DFT results

alpha-quartz SiO2, (0001) in-plane biaxial strain of +3.6%
functional: PBE
remark: doubtful
directionally averaged hole effective mass (harmonic mean): 2.907 m_e

orthorhombic TiNiAl2 in Pmn21, No. 31
functional: PET-OMat-S (machine-learned potential)
remark: without LO-TO splitting
ω_max(Γ): 400 cm^-1

orthorhombic K2MnS2 in Ibam, No. 72, fixed Rb2MnS2 cell
functional: PBE0
net magnetic moment μ: 1.00 Bohr magnetons per atom

trigonal ordered ZrS0.5SeTe0.5 in P3m1, No. 156, fixed Mo2SSe2Te cell
functional: r²SCAN
remark: doubtful
density of electronic states g(E) within roughly 0.4 eV on either side of the Fermi level: 0.551 states/eV per atom

TiSi3O8 in C222
functional: SevenNet-l3i5 (machine-learned potential)
atomic volume: 9.5 Å³ per atom

w-BN
functional: PBEsol
lowest zone-centre optic mode frequency (negative when imaginary): 468.6 cm^-1
⟨ε∞⟩: 4.635
long-wavelength index of refraction (isotropic average): 2.153
refractive index difference ne − no: 0.037
experimental value: BN (cubic, F-43m): electronic permittivity = 4.5 (300 K); BN (hexagonal layered (hBN), P63/mmc): size of the birefringence = 0.9 (single crystal, at 250 nm, optically negative, imaging spectroscopic ellipsometry); BN (phase not stated): refractive index = 2.1 (long-wavelength electronic limit)

trigonal SbBP2 in P3m1, No. 156
functional: rSCAN
density of electronic states g(E) within roughly 0.4 eV on either side of the Fermi level: 0.249 states/eV per atom

rhombohedral K2TeCl3Br3 in R3m, No. 160
functional: r2SCAN+rVV10
remark: doubtful: it includes the strain energy of another functional's geometry
heat of formation: -1.41 eV per atom

cristobalite-type BAsO4
functional: r²SCAN
atomic volume: 11.4 Å³ per atom
experimental value: volume = 11.26 Å³/atom (diffraction)

monoclinic Pb4ZnS4Se in Cm, No. 8
functional: PET-OMat-S (machine-learned potential)
heat of formation: -0.54 eV per atom

monoclinic NbW2MoSi8 in P2/m, No. 10, (010) in-plane biaxial strain of +0.5%
functional: LDA
unit-cell edge length a: 6.437 Å
lattice constant b: 3.188 Å
c lattice constant: 8.550 Å
D_calc: 7.979 g cm⁻³
mean NN distance: 2.608 Å
minimum first-shell coordination distance d_min of Mo: 2.607 Å

cubic LuS in F-43m, No. 216
functional: PBE
incompressibility: 67 GPa

orthorhombic HfTaTi2Si4 in Pmm2, No. 25
functional: PBE
largest Ti–ligand distance in the first coordination shell: 2.972 Å

rhombohedral RuNiSi4 in R-3m, No. 166, at 2.5 gigapascals
functional: PBEsol
unit-cell edge length a: 3.843 Å
c lattice constant: 19.37 Å
D_calc: 5.472 g cm⁻³
mean NN distance: 2.343 Å

rhombohedral ordered Sc0.5In0.5N in R-3m, No. 166
functional: PBE0
remark: doubtful: it includes the strain energy of another functional's geometry
total-energy difference E − E(ordered P3m1): 7.888 meV/atom

tetragonal Mg2HfSnO6 in P4/mmm, No. 123
functional: PBE
directionally averaged hole effective mass (harmonic mean): 1.662 m_e